{"compound": "ScGa2", "space_group": "Cmcm", "method": "BEEF-vdW", "cell volume per atom [Å³ per atom]": 18.8, "observed": "ScGa2 (Imma): volume 18.06 Å³/atom (diffraction)"}
{"compound": "Ba6NaCd2In3", "space_group": "Immm", "system": "+1% biaxial strain parallel to (010)", "method": "r2SCAN", "DOS near E_F (about ±0.4 eV) [states/eV per atom]": 0.789, "total energy per atom referenced to zero strain [meV atom⁻¹]": 0.946, "⟨σ_∥⟩ (tension positive) [GPa]": 0.332}
{"compound": "Au2In2BiSb", "space_group": "P-4m2", "system": "+2% biaxial strain parallel to (001)", "method": "PBEsol", "remark": "without LO-TO splitting", "highest phonon wavenumber at q = 0 (without LO–TO splitting) [1/cm]": 131}
{"compound": "YAgS2", "space_group": "C2", "system": "in the ScAgS2 lattice", "method": "r2SCAN", "mean nearest-neighbor separation [Å]": 2.545, "average nearest-neighbor distance at the 6-coordinate Y site [Å]": 2.666}